Computed values

When B2 ScPt [Pm-3m] is calculated with r²SCAN, the volume per atom is 18 Å³ per atom. In experiments on it, the volume is 17.45 Å³/atom (diffraction).